Cs2PtC2 (P-3m1): theory against experiment

Lattice constant a: calculated: PBE 5.744 Å; r²SCAN 5.703 Å; PBEsol 5.598 Å; HSE06 5.714 Å | expt.: 5.63 Å (diffraction)
Lattice constant c: calculated: PBEsol 5.198 Å; HSE06 5.23 Å; PBE 5.238 Å; r²SCAN 5.213 Å | expt.: 5.229 Å (diffraction)
Highest zone-center phonon (calculated without LO-TO splitting): calculated: PBEsol 1797 cm⁻¹; PBE 1778 cm⁻¹; WC 1805 cm⁻¹; LDA 1821 cm⁻¹; r²SCAN 1841 cm⁻¹; AM05 1787 cm⁻¹; MS2 1834 cm⁻¹; PET-OMAD-S (machine-learned potential) 1788 cm⁻¹; CHGNet 0.3.0 (machine-learned potential) 1697 cm⁻¹ | expt.: 1835 cm⁻¹ (powder, Raman)
Volume: calculated: HSE06 29.56 Å³/atom; PBEsol 28.22 Å³/atom; PET-OMAD-S (machine-learned potential) 28.01 Å³/atom; MACE-MPA-0 (machine-learned potential) 30.08 Å³/atom; TPSS 29.83 Å³/atom; MS2 29.12 Å³/atom; WC 27.66 Å³/atom; PET-MAD-S 1.6 (machine-learned potential) 28.97 Å³/atom; r²SCAN 29.25 Å³/atom; PBE 30.09 Å³/atom; LDA 26.87 Å³/atom; PET-OMat-S (machine-learned potential) 30.01 Å³/atom; CHGNet 0.3.0 (machine-learned potential) 31.11 Å³/atom; SevenNet-l3i5 (machine-learned potential) 30.2 Å³/atom | expt.: 28.71 Å³/atom (diffraction)